- K<sub>3</sub>Cr<sub>2</sub>P<sub>3</sub>S<sub>12</sub> (No. 14): r2SCAN (remark: in its own antiferromagnetic order) magnetic moment per atom 0.00 μB per atom
- cubic triiron tetraoxide: LDA sound velocity, longitudinal 6.34 km s⁻¹, S-wave velocity V<sub>S</sub> 3.06 km s⁻¹, T<sub>Debye</sub> 482 K [experimental value: longitudinal speed of sound 7410 m/s (magnetite), transverse speed of sound 3407 m/s (magnetite, inverse spinel, single crystal, isotropic average from single-crystal constants, GHz ultrasonic interferometry), Debye temperature 334 K (300 to 800 K, effective value for Fe on tetrahedral A site only, from recoil-free fraction, Mössbauer line areas)]
- MgCr2O4 (Cmcm): PBE (remark: in its own antiferromagnetic order) magnetic moment per atom 0.00 μB per atom
- CuAl2-type dimanganese boride: AM05 spin magnetic moment of Mn 0.00 μ_B, spin magnetic moment of B 0.00 μ_B
- NiCO3 (R-3c): r2SCAN0 volume per atom 8.9 Å3/atom [experimental value: volume 8.98 Å³/atom (diffraction)]
- orthorhombic ZnGeN2 (Pna21): revPBE+D3 volume per atom 11.4 Å3/atom [experimental value: volume 11.40 Å³/atom (diffraction)]
- alpha-elemental gadolinium: HSE06 spin magnetic moment of Gd 7.56 μ_B [experimental value: ordered moment 6.44 μB (single crystal, for Gd, local 4f moment by spin density integration, below saturation at unstated measurement temperature, excludes conduction electron polarization, polarized neutron diffraction)]
- rocksalt zirconium(IV) carbide: revPBE formation energy from the elements -0.83 eV atom⁻¹ [experimental value: formation enthalpy -196.6 kJ/mol (B1, 298 K)]
- diamond-cubic Ge (Fd-3m): vdW-DF-cx volume per atom 22.9 Å3/atom [experimental value: volume 22.64 Å³/atom (298 K, diffraction)]
- Na<sub>2</sub>ZnSn<sub>2</sub>S<sub>6</sub> (No. 43): revPBE lattice constant a 13.284 Å, b 24.500 Å, lattice parameter c 7.600 Å [experimental value: a = 12.951, b = 23.58, c = 7.285 Å (293 K, diffraction, on the paper's own axes)]
- zero-dimensional perovskite tetracesium lead hexabromide (No. 167): PBE+D3 highest Γ-point phonon frequency including LO-TO splitting 126 cm-1
- skutterudite iridium triantimonide: r2SCANh calculated E<sub>g</sub> (direct) 0.80 eV